Calculated properties

Crystal; Space group; Functional; Remark; Result; observed
MgMnGe; P4/nmm; r2SCAN meta-GGA; -; "maximum atomic magnetic moment μ_max 3.58 Bohr magnetons; saturation magnetisation μ_0M_s 0.00 T; abs(P(E_F)) 0.0 %; energy by which FM order is favored over the best competing order -149.7 meV per magnetic atom"; ordered moment = 3.3 μB (powder, for Mn, 2 K, neutron diffraction)
monoclinic MnSiF6; P21/c; r2SCAN+U; the magnetic order is undecided; "maximum atomic magnetic moment μ_max 4.30 Bohr magnetons; saturation magnetisation μ_0M_s 0.00 T; energy by which FM order is favored over the best competing order 0.0 meV per magnetic atom"; -
orthorhombic KCrBr3; Pnma; r2SCAN meta-GGA; -; "maximum atomic magnetic moment μ_max 3.59 Bohr magnetons; saturation magnetisation μ_0M_s 0.32 T; energy by which FM order is favored over the best competing order 13 meV per magnetic atom"; -
GdTh2SbAs2; P63/mmc; r2SCAN+rVV10; -; "maximum atomic magnetic moment μ_max 7.06 Bohr magnetons; saturation magnetisation μ_0M_s 0.00 T; abs(P(E_F)) 0.0 %; energy by which FM order is favored over the best competing order -5 meV per magnetic atom"; -
trigonal Mn3Cr2S6; P-3m1; r2SCAN meta-GGA; the magnetic order is undecided; "maximum atomic magnetic moment μ_max 4.28 Bohr magnetons; saturation magnetisation μ_0M_s 0.65 T; energy by which FM order is favored over the best competing order -48 meV per magnetic atom"; -
ScMn2Fe4Ga4Ge2; Immm; r2SCAN meta-GGA; -; "maximum atomic magnetic moment μ_max 2.69 Bohr magnetons; saturation magnetisation μ_0M_s 0.78 T; abs(P(E_F)) 12 %; energy by which FM order is favored over the best competing order 37.8 meV per magnetic atom"; -
monoclinic Na5Fe3O8; C2/m; r2SCAN meta-GGA; -; "maximum atomic magnetic moment μ_max 3.82 Bohr magnetons; saturation magnetisation μ_0M_s 0.00 T; energy by which FM order is favored over the best competing order -48 meV per magnetic atom"; -
trigonal MnTcI6; P-31m; r2SCAN+U+rVV10; the magnetic order is undecided; "maximum atomic magnetic moment μ_max 4.53 Bohr magnetons; saturation magnetisation μ_0M_s 0.08 T; energy by which FM order is favored over the best competing order -59 meV per magnetic atom"; -
orthorhombic MnHfO3; Cmcm; r2SCAN+U; -; "maximum atomic magnetic moment μ_max 4.07 Bohr magnetons; saturation magnetisation μ_0M_s 0.00 T; energy by which FM order is favored over the best competing order -51.7 meV per magnetic atom"; -
triclinic Ba2Fe3NiAs4; P-1; r2SCAN meta-GGA; -; "maximum atomic magnetic moment μ_max 2.89 Bohr magnetons; saturation magnetisation μ_0M_s 0.00 T; abs(P(E_F)) 0.0 %; energy by which FM order is favored over the best competing order -189 meV per magnetic atom"; -
orthorhombic TlCrO3; Pnma; r2SCAN+U; -; "maximum atomic magnetic moment μ_max 2.41 Bohr magnetons; saturation magnetisation μ_0M_s 0.00 T; energy by which FM order is favored over the best competing order -21 meV per magnetic atom"; ordered moment = 2.46 μB (for Cr, at 1.5 K, by neutron diffraction, on a polycrystal)
monoclinic PdCr3O8; C2/m; r2SCAN meta-GGA; -; "maximum atomic magnetic moment μ_max 2.29 Bohr magnetons; saturation magnetisation μ_0M_s 0.16 T; abs(P(E_F)) 100 %; energy by which FM order is favored over the best competing order -23 meV per magnetic atom"; -
orthorhombic Na5Ag2F8; Immm; r2SCAN meta-GGA; -; "maximum atomic magnetic moment μ_max 0.38 Bohr magnetons; saturation magnetisation μ_0M_s 0.00 T; energy by which FM order is favored over the best competing order -7 meV per magnetic atom"; -
tetragonal LaMnPdSi2; I-4m2; r2SCAN meta-GGA; -; "maximum atomic magnetic moment μ_max 3.72 Bohr magnetons; saturation magnetisation μ_0M_s 0.51 T; abs(P(E_F)) 20 %; energy by which FM order is favored over the best competing order 11 meV per magnetic atom"; -
CoGeO2(OH)2; Fdd2; r2SCAN+U; -; "maximum atomic magnetic moment μ_max 2.60 Bohr magnetons; saturation magnetisation μ_0M_s 0.00 T; energy by which FM order is favored over the best competing order -10 meV per magnetic atom"; -
tetragonal TlBiFeO3Cl; P4/nmm; r2SCAN+U+rVV10; -; "maximum atomic magnetic moment μ_max 3.65 Bohr magnetons; saturation magnetisation μ_0M_s 0.00 T; energy by which FM order is favored over the best competing order -98 meV per magnetic atom"; -
rhombohedral Cs2Co2O5; R-3m; r2SCAN+U; -; "maximum atomic magnetic moment μ_max 2.78 Bohr magnetons; saturation magnetisation μ_0M_s 0.00 T; energy by which FM order is favored over the best competing order -533.7 meV per magnetic atom"; -
PdS2O7; P21; r2SCAN+rVV10; -; "maximum atomic magnetic moment μ_max 1.39 Bohr magnetons; saturation magnetisation μ_0M_s 0.00 T; energy by which FM order is favored over the best competing order -13 meV per magnetic atom"; -
rhombohedral KTcF6; R-3; r2SCAN meta-GGA; -; "maximum atomic magnetic moment μ_max 1.08 Bohr magnetons; saturation magnetisation μ_0M_s 0.20 T; energy by which FM order is favored over the best competing order 0.0 meV per magnetic atom"; -
hexagonal LuAcBe2Si2; P63/mmc; r2SCAN meta-GGA; -; "maximum atomic magnetic moment μ_max 0.15 Bohr magnetons; saturation magnetisation μ_0M_s 0.09 T; abs(P(E_F)) 30 %; energy by which FM order is favored over the best competing order 35 meV per magnetic atom"; -
triclinic Li4Ag2F11; P-1; r2SCAN meta-GGA; the magnetic order is undecided; "maximum atomic magnetic moment μ_max 0.20 Bohr magnetons; saturation magnetisation μ_0M_s 0.06 T; energy by which FM order is favored over the best competing order 0.0 meV per magnetic atom"; -
monoclinic CrFeAs2; P21/m; r2SCAN meta-GGA; -; "maximum atomic magnetic moment μ_max 2.83 Bohr magnetons; saturation magnetisation μ_0M_s 0.00 T; abs(P(E_F)) 0.0 %; energy by which FM order is favored over the best competing order -8 meV per magnetic atom"; -
tetragonal TaNbCo4In2; P4/mmm; r2SCAN meta-GGA; -; "maximum atomic magnetic moment μ_max 1.22 Bohr magnetons; saturation magnetisation μ_0M_s 0.40 T; abs(P(E_F)) 98 %; energy by which FM order is favored over the best competing order 98 meV per magnetic atom"; -
MnO(OH); P21; r2SCAN+U; -; "maximum atomic magnetic moment μ_max 3.40 Bohr magnetons; saturation magnetisation μ_0M_s 1.39 T; energy by which FM order is favored over the best competing order 8 meV per magnetic atom"; -